DFT results

Compound; Symmetry; System; Functional; Remark; Result; experimental value
(11-20) CoLiNa2H6 surface; P-3m1; 7.5-Å-thick slab; HSE06 hybrid DFT; -; computed direct band gap 3.733 eV; -
(100) Tl2MgSiSe4 surface; I-42m; 11.9-Å-thick slab; HSE06 hybrid DFT; -; computed direct band gap 1.546 eV; -
yttrium sesquiselenide (Y2Se3); Fddd; (001) slab, 12.1-Å-thick slab; HSE06 hybrid DFT; -; computed direct band gap 2.676 eV; -
PdAg2F4; -; (010)-cut slab, film thickness ~9 Å, plane indexed on the ordered lattice, Cl replacing the outermost F atoms; HSE06 hybrid DFT; -; computed direct band gap 3.087 eV; -
SnHf2S4Se2; Cm; 2D form, 2 monolayers; sX-LDA; -; computed direct band gap 1.625 eV; -
AlCoRuHf; F-43m; -; HSE06 hybrid DFT; -; computed direct band gap 0.565 eV; -
(001) TaSr2N3 surface; C2/c; 18.7-Å-thick slab; HSE06 hybrid DFT; -; computed direct band gap 2.773 eV; -
indium zinc sulfide (ZnIn2S4); R3m; -; r2SCAN+D4; -; computed direct band gap 0.596 eV; ZnIn2S4 (hexagonal, P63mc): band gap = 2.4 eV (powder, UV-vis diffuse reflectance)
(100) Bi2Se2Te surface; Immm; 12.7-Å-thick slab; HSE06 hybrid DFT; -; computed direct band gap 1.467 eV; bulk Bi2Se2Te (alloy, R-3m): band gap = 0.25 eV (ARPES at 10-80 K)
Zn2SrF6; P-31m; -; HISS; -; computed direct band gap 8.429 eV; -
Ga2STe2; Imm2; (100) surface, 8.2 Å film; HSEsol+SOC; -; computed direct band gap 2.290 eV; -
Sn2CaO3; Pnma; 2D form, thickness 1 layer; HSE06+D3; -; computed direct band gap 2.938 eV; -
Al2InAs3; Pmn2_1; -; GGA-PBEsol; -; computed direct band gap 0.810 eV; -
CdBeSSe; P3m1; -; HISS; -; "computed direct band gap 2.459 eV; reciprocal of the direction-averaged inverse hole effective mass 0.460 m₀"; -
(010) ordered CdSe0.2Te0.8 surface; Imm2; 11.3-Å-thick slab; HISS; -; computed direct band gap 2.215 eV; bulk CdSe0.2Te0.8 (alloy, F-43m): band gap = 1.43 eV (photoluminescence)
(100) ordered Sn0.5Ge0.5O2 surface; Pmmm; 7.6-Å-thick slab; HSE06 hybrid DFT; -; computed direct band gap 2.105 eV; -
GaZnIrTi; F-43m; -; HSE06 hybrid DFT; -; computed direct band gap 1.108 eV; -
(100) Cu2SiSe3 surface; Imm2; 11.7-Å-thick slab; HSE06 hybrid DFT; -; computed direct band gap 1.025 eV; -
ordered W0.4Mo0.6SSe; Cm; 2D form, thickness 1 layer; r2SCAN+rVV10; -; computed direct band gap 1.700 eV; -
(100) Ag2CaSiSe4 surface; I222; 7.0-Å-thick slab; HSE06 hybrid DFT; doubtful: the cells may differ in a second way, such as a distortion that only some of them made, so their differences needn't come from the stated change; computed direct band gap 1.924 eV; -
HgTeCl; P-1; 2D form, 4 monolayers; DFT-LDA; -; computed direct band gap 0.730 eV; -
(11-20) In4CdSb4S surface; R3m; 6.8-Å-thick slab; HSEsol; -; computed direct band gap 1.095 eV; -
strontium orthosilicate (Sr2SiO4); Fddd; (001) slab, 9.7-Å-thick slab; r2SCAN meta-GGA; -; computed direct band gap 4.134 eV; -
MgLa2SnO6; R-3; (11-20) surface, 8.5 Å film; r2SCAN meta-GGA; -; computed direct band gap 3.186 eV; -